First-principles data

- ZrTaMo2S8 [Pmm2, orthorhombic], +2% biaxial strain in the (010) plane, other dimensions held: HSE06 average DOS within approximately ±0.4 eV of the Fermi level 0.269 states/eV per atom
- Ag3VF7 [Cm]: MS-PBEl magnetic moment per atom 0.09 μ_B/atom
- Ba2Mg2Sb2O [I4/mmm]: r²SCAN ΔH_f -1.49 eV/atom
- Hf2Si3C5 [I-4m2, tetragonal]: GGA-PBEsol average DOS within approximately ±0.2 eV of the Fermi level 0.091 states/eV per atom
- LaZnPb [P63mc, hexagonal]: BLYP average DOS within approximately ±0.2 eV of the Fermi level 0.706 states/eV per atom
- NdMgPO [R-3m, rhombohedral], +1.6% biaxial strain in the (11-20) plane, other dimensions held: HSE06 magnetic moment per atom 0.75 μ_B/atom
- Ni8Cd [I4/mmm, tetragonal]: SCAN+rVV10 computed bandgap energy 0.00 eV
- C8H14O6S2 [P-1]: PBEsol+D3 computed direct gap E_g,dir 4.392 eV
- K2AgMnBr6 [C2/m, monoclinic], no spin: r²SCAN volume 28.3 Å3/atom
- ZrTi5S8 [Cmmm], -3% uniaxial strain along [001]: BEEF-vdW average DOS within approximately ±0.4 eV of the Fermi level 0.771 states/eV per atom
- Na2ScH5 [P4/mmm]: HSE06 mass density 1.239 g/cm3, ⟨d_NN⟩ 2.142 Å, lattice parameter a 5.876 Å, c lattice constant 3.725 Å, average distance from the Sc site to its 6 nearest neighbors 1.925 Å
- TaNiSi2 [Cmcm, orthorhombic]: HSE06 computed bandgap energy 0.00 eV
- Ru2In3Pb [Fmmm, orthorhombic]: GGA-PBEsol volume 21.3 Å3/atom
- Ti2NiSi2 [P4/mbm]: GGA-PBEsol stiffness matrix element C33 251.6 GPa, stiffness matrix element C44 137.3 GPa, ν_VRH 0.238, polycrystalline longitudinal elastic wave velocity v_l 7.849 km s⁻¹, transverse elastic wave velocity in the polycrystal 4.602 km s⁻¹, θ_D from elastic constants 637.0 K
- H5NCl2 [Imm2, orthorhombic]: rev-vdW-DF2 (remark: doubtful) orientationally averaged effective hole mass (harmonic average) 4.160 m₀
- Hf2TiBi [Cmcm, orthorhombic]: SOGGA11 volume 23.3 Å3/atom
- BaLuP2O8 [P-3m1, trigonal], at 8 GPa: TM average DOS within approximately ±0.4 eV of the Fermi level 0.735 states/eV per atom
- ordered AgCNTe0.75S0.25 [Pm, monoclinic], +4.5% biaxial strain in the (001) plane, other dimensions held: evGW0@r2SCAN computed direct gap E_g,dir 3.086 eV, median optical transition energy E_med 6.908 eV
- TiV6Mn2 [C2/m]: HISS average DOS within approximately ±0.2 eV of the Fermi level 0.524 states/eV per atom
- Y3Co2Zn [P4/mmm, tetragonal]: PET-OMat-S (machine-learned potential) lowest zone-centre optic mode frequency (negative when imaginary) 57.91 cm-1
- NiCu6 [R-3, rhombohedral]: EAM (force field) bulk modulus B_0 136 GPa
- Mn4Ir3PtSn4 [P-43m, cubic], spins parallel: optPBE-vdW maximum spin magnetic moment on a single atom 3.617 μ_B
- YZnSn [P63/mmc]: HSE06 average DOS within approximately ±0.2 eV of the Fermi level 0.382 states/eV per atom
- ordered YAl0.25In0.75O3 [P-1, triclinic]: MACE-MPA-0 (machine-learned potential) volume 12.7 Å3/atom
- TaRh [Pm-3m, cubic], on the lattice of ScRh: GGA-PBEsol Im(ñ) at 589 nm 1.748, index of refraction at 193 nm 1.063
- AgAlSiTe4 [I-4], +1.6% uniaxial strain along [001]: LAK ΔE vs. the undeformed cell 0.690 meV/atom, applied uniaxial stress (σ > 0 for tension) 0.436 GPa
- lithium hexafluorostannate [P321, trigonal], +2% biaxial strain in the (10-10) plane: r²SCAN c lattice constant 4.728 Å, mass density 3.931 g/cm3, ⟨d_NN⟩ 1.965 Å, shortest Sn nearest-neighbour distance 1.967 Å, first-shell Sn bond distance (max.) 1.982 Å, strain component in the direction normal to (10-10) -1.426 %
- Y3TaSe7 [Cmcm, orthorhombic]: MACE-MPA-0 (machine-learned potential) lowest zone-centre optic mode frequency (negative when imaginary) -59.51 cm-1
- Pb3MgSe4 [R-3m, rhombohedral], +0.75% uniaxial strain along [1-100]: r²SCAN mean transverse strain ε_trans -0.233 %
- Ga4BAs2Sb3 [Imm2, orthorhombic]: r2SCAN-L computed direct gap E_g,dir 0.346 eV
- gallium sesquisulfide [Cm, monoclinic]: HSE06 volume 24.3 Å3/atom; vs experiment: Ga2S3 (Cc): volume 21.34 Å³/atom (294 K, diffraction)
- MoW2Se3Te3 [P3m1], at 1 GPa: r2SCAN+rVV10 average DOS within approximately ±0.2 eV of the Fermi level 0.333 states/eV per atom